Calculated properties

Within revPBE, LiFeAs (space group P4/nmm) is found to have a net moment of 0.12 μB per atom.
The (112̄0) facet of CGe₃ (space group P3m1) (5.3 Å thick) was studied in PBE, where its density of states within about 0.2 eV of the Fermi level equals 0.588 states/eV per atom.
Within PBE, GaIn₂P₃ (space group Cmc2₁) (remark: doubtful) is found to have a static permittivity of 14.0.
The (010) facet of AlBa₂Sb (space group Amm2) (7.9 Å thick) was studied in PBE+D3(BJ), where its density of states within about 0.2 eV of the Fermi level equals 0.990 states/eV per atom.
Within r2SCAN, B incorporated on the N sublattice (B_N) (next to 6 Zr) in CHf₂N₃Zr₂ (space group R3m) (on 1 of 12 sublattice sites) is found to have a density of states within about 0.4 eV of the Fermi level of 0.266 states/eV per atom.
Within PBEsol, IrO₄Rh (space group Pmn2₁) is found to have a density of states within about 0.4 eV of the Fermi level of 0.509 states/eV per atom.
Within PBE, the (010) surface of M'-YTaO4 (space group P2/c) (16.6 Å film) is found to have a surface energy of 0.59 J/m².
The (001) facet of Au₂Nb₃ (space group I4/mmm) (22.7 Å thick) was studied in LDA (remark: doubtful: it includes the strain energy of another functional's geometry), where its surface energy equals 1.91 J/m².
The (001) facet of HfSi₆Ta₂ (space group C222) (19.9 Å thick) was studied in PET-OMAD-S (machine-learned potential), where its surface energy equals 2.28 J/m².
Within PET-OMat-S (machine-learned potential), Fe6Sn3Si2Ge (space group P-6m2) is found to have a volume of 15.7 Å³ per atom.
Experiment gives InSe (P63/mmc) a band gap of 1.34 eV (12 K, photoluminescence). Within r2SCAN, beta-indium(II) selenide (space group P6₃/mmc) is found to have a calculated smallest direct gap of 0.818 eV.
A (100) slab of zirconium(IV) oxide (≈9 Å thick, Zr → Hf substitution at the outermost Zr sites) was studied in HSE03, where its electron affinity equals 1.68 eV.